Simulation summary

MgY2Zn2Cd2 [P1] by r2SCAN meta-GGA -> volume per atom 22.1 Å³/atom
Tl3AsSeS2 [Cm] by HSE06 hybrid DFT -> theoretical smallest valence-to-conduction band gap at the same k-point 1.464 eV
V4ZrS10 [P-3m1], -3% biaxial strain in the (0001) plane by TASK -> DOS within ~0.4 eV of EF 0.391 states/eV per atom, spin polarisation of the electronic states near the Fermi level 84.61 %, largest local spin magnetic moment μ_spin 1.332 μ_B
Mg3AlSn4 [Pmmm] by PET-MAD-S 1.6 (machine-learned potential) -> shear modulus (VRH average) 11.82 GPa, Young's modulus (Voigt–Reuss–Hill average) 32.68 GPa, Hill-averaged Poisson ratio 0.383, polycrystalline longitudinal elastic wave velocity vl 3.446 km/s, polycrystalline transverse sound velocity 1.502 km/s, θD^el 178.2 K
CuAgAl2S2Te2 [C2], P1 order with 50% unlike pairs by r2SCAN meta-GGA -> volume per atom 23.9 Å³/atom
Hf2Te3SeCl4 [Cm] by r2SCAN+D3(BJ) -> hole effective mass mh* harmonically averaged over directions 0.680 m₀
Ti4CoCu [P4/mmm], +1% biaxial strain in the (110) plane, other dimensions held by r2SCAN meta-GGA -> DOS within ~0.2 eV of EF 0.622 states/eV per atom, spin polarisation of the electronic states near the Fermi level 4.03 %, largest local spin magnetic moment μ_spin 1.207 μ_B, strain energy per atom 2.455 meV per atom, mean in-plane stress (negative in compression) 2.915 GPa
RuSi [P21/c] by SevenNet-l3i5 (machine-learned potential) -> volume per atom 13.3 Å³/atom
Pb3CdSe4 [I4/mmm] by GW (G₀W₀@r2SCAN) (remark: doubtful) -> Im(ñ) at 589 nm 0.685
Cu3Au-type MnPt3, spins up-up-down-down by DFT (PBEsol) -> theoretical band gap Eg 0.00 eV
V11Mn [Immm] by DFT (PBEsol) -> B0 206 GPa
RbCuFeTe2 [I-4m2] by r2SCAN meta-GGA (remark: not the ground state; doubtful: the run may have ended in a false, metastable or unconverged electronic or spin state) -> volume per atom 27.7 Å³/atom
C4N5S3 [P-1] by r2SCAN+D3(BJ) -> volume per atom 13.5 Å³/atom; vs lab value: volume = 14.26 Å³/atom (293 K, diffraction)
LiCuBi2O2S2 [P-4m2] by HSE06+D3(BJ) -> me* 0.30 m₀
K2NiF4-type La2NiO4, +1.5% uniaxial strain along [001] by DFT (PBEsol) (remark: not the ground state; doubtful) -> volume per atom 13.0 Å³/atom; vs lab value: unstrained La2NiO4 (I4/mmm): volume = 13.61 Å³/atom (diffraction)
ordered SnZnSe0.25S0.25Te1.5 [P-1] by PET-MAD-S 1.6 (machine-learned potential) -> volume per atom 26.9 Å³/atom
HgPbSTe [R3m] by vdW-DF2 -> volume per atom 39.1 Å³/atom
TaTiCo10 [Pmmm] by SevenNet-0 (machine-learned potential) -> B0 180 GPa
Ba4Rh2Au2CN [I4/mmm] by DFT (PBEsol) -> volume per atom 24.4 Å³/atom
Ir2Pt2Cu3 [C2/m] by r2SCAN meta-GGA -> average of the 12 shortest interatomic distances from the Ir site 2.674 angstrom
Ba2Si3O8 [P21], +0.75% biaxial strain in the (001) plane by HSE06 hybrid DFT -> me* 0.46 m₀
WMo2Co [R-3m] by DFT (PBEsol) -> volume per atom 14.4 Å³/atom
WRu4NiAl2 [R-3m], +2.4% biaxial strain in the (10-10) plane, other dimensions held by DFT (PBEsol) -> theoretical band gap Eg 0.00 eV
W2Pd3Pt3 [C222] by PET-OMat-S (machine-learned potential) -> B0 250 GPa
ScCr2AlO6 [R3], +1.6% uniaxial strain along [0001], other dimensions held by rigid-ion Morse (force field) -> strain energy per atom 2.914 meV per atom, applied uniaxial stress (σ > 0 for tension) 5.813 GPa
FeRu5Sn6 [C2/m] by BEEF-vdW -> ΔEf -0.01 eV per atom
Cs2LiAlH6 [Fm-3m] by DFT (PBEsol) -> static dielectric constant κ 18.8
Ru2As3Bi [Pm] by PET-MAD-S 1.6 (machine-learned potential) -> shear modulus (VRH average) 98.81 GPa, Young's modulus (Voigt–Reuss–Hill average) 240.5 GPa, Hill-averaged Poisson ratio 0.217, polycrystalline longitudinal elastic wave velocity vl 5.388 km/s, polycrystalline transverse sound velocity 3.240 km/s, θD^el 402.0 K
Hg3Be5S7Se [P3m1], +2.4% biaxial strain in the (10-10) plane by HSE06 hybrid DFT -> theoretical smallest valence-to-conduction band gap at the same k-point 1.040 eV, strain energy per atom 10.38 meV per atom, mean in-plane stress (negative in compression) 3.634 GPa
SbSe2 [P63/mmc] by rev-vdW-DF2 -> volume per atom 25.6 Å³/atom
HgGa4As4S [R3m], -1.2% biaxial strain in the (10-10) plane by r2SCAN meta-GGA -> theoretical smallest valence-to-conduction band gap at the same k-point 0.744 eV
Ca2Ag8BiSb [P-4m2] by HSE06 hybrid DFT -> theoretical band gap Eg 0.00 eV